YNbGe in P4/nmm | HSE (remark: without LO-TO splitting) | maximum zone-center phonon frequency (no LO-TO splitting): 250 cm⁻¹
L12 CrNi3 in Pm-3m | OFR2 | DOS within ~0.4 eV of EF: 1.246 states/eV per atom | spin polarisation of the electronic states near the Fermi level: 59.44 % | largest atomic spin magnetic moment: 2.396 μB
Ba₂InO₃Br in No. 129, -2% biaxial strain parallel to (001) | GGA-PBEsol (remark: without LO-TO splitting) | maximum zone-center phonon frequency (no LO-TO splitting): 571 cm⁻¹
Al₅C₃N in No. 186 | HSE | calculated bandgap: 1.74 eV [experiment: Al5C3N (alloy, P63/mmc): band gap 2.2 eV]